DFT results

Q: What does WC give for a (001)-cut slab of Co (cobalt) (about 12 Å thick, with Fe for the outermost Co)?
A: The average DOS within approximately ±0.2 eV of the Fermi level is 1.240 states/eV per atom, the spin polarization near the Fermi level is -70.39 % and the highest spin moment of any atom is 2.780 Bohr magnetons.

Task: estimate the DFT (PBEsol) result for rhombohedral Bi (space group R-3m) (remark: doubtful).
Answer: average DOS within approximately ±0.2 eV of the Fermi level 0.063 states/eV per atom

Q: What does DFT (PBEsol) give for PtGe4 (space group P4/nbm)?
A: The average DOS within approximately ±0.2 eV of the Fermi level is 0.395 states/eV per atom.

Q: What does DFT (PBE) give for the (0001) surface plane of Pt2Al3 (space group P-3m1, No. 164) (15.7 Å film)?
A: The average DOS within approximately ±0.2 eV of the Fermi level is 0.178 states/eV per atom.

Task: estimate the DFT (PBE) result for the (10-10) surface plane of HfZrC2 (space group R-3m, No. 166) (5.7 Å film).
Answer: average DOS within approximately ±0.2 eV of the Fermi level 0.663 states/eV per atom

Task: estimate the rVV10 result for the (001) surface of NiSi (space group Pmmn) (14.0 Å film).
Answer: average DOS within approximately ±0.2 eV of the Fermi level 0.396 states/eV per atom

Q: What does optB88-vdW give for GeGaSbTe4 (space group R3m, No. 160) (remark: doubtful)?
A: The average DOS within approximately ±0.2 eV of the Fermi level is 0.267 states/eV per atom.

Q: What does DFT (PBE) give for CsCl-type MnV?
A: The average DOS within approximately ±0.2 eV of the Fermi level is 0.356 states/eV per atom and the ⟨vF⟩ is 5.090 10⁵ m/s.

Q: What does DFT (PBEsol) give for the (1 1 0) surface plane of CaF2-type cobalt disilicide (3.8 Å film)?
A: The average DOS within approximately ±0.2 eV of the Fermi level is 0.613 states/eV per atom.

Q: What does DFT (PBEsol) give for the (0 1 0) surface plane of ZrTiC2 (space group Pmmn, No. 59) (6.8 Å film)?
A: The average DOS within approximately ±0.2 eV of the Fermi level is 0.187 states/eV per atom.

Q: What does DFT (PBE) give for the (10-10) surface of InAl2 (space group P-3m1) (10.6 Å film)?
A: The average DOS within approximately ±0.2 eV of the Fermi level is 0.430 states/eV per atom.

Q: What does DFT (PBEsol) give for the (1 1 1) surface plane of AuCu3-type YIn3 (space group Pm-3m, No. 221) (10.5 Å film) (remark: doubtful)?
A: The average DOS within approximately ±0.2 eV of the Fermi level is 0.484 states/eV per atom.

Task: estimate the WC result for Ru2FeSn (space group Fm-3m, No. 225).
Answer: average DOS within approximately ±0.2 eV of the Fermi level 0.631 states/eV per atom, ⟨vF⟩ 3.468 10⁵ m/s, spin polarization near the Fermi level 62.44 % and highest spin moment of any atom 3.056 Bohr magnetons
In the lab, it shows an ordered moment of 3.16 μB (for Fe, at 15 K, by neutron diffraction, on a powder).

Task: estimate the DFT-LDA result for GaAl2As3 (space group Immm, No. 71).
Answer: average DOS within approximately ±0.2 eV of the Fermi level 0.482 states/eV per atom

Q: What does DFT (PBEsol) give for a (0001)-cut slab of LiHg3 (about 7 Å thick, with Cu for the outermost Hg) (remark: doubtful)?
A: The average DOS within approximately ±0.2 eV of the Fermi level is 0.321 states/eV per atom.

Task: estimate the rVV10 result for C16 Zr2Ni.
Answer: average DOS within approximately ±0.2 eV of the Fermi level 1.039 states/eV per atom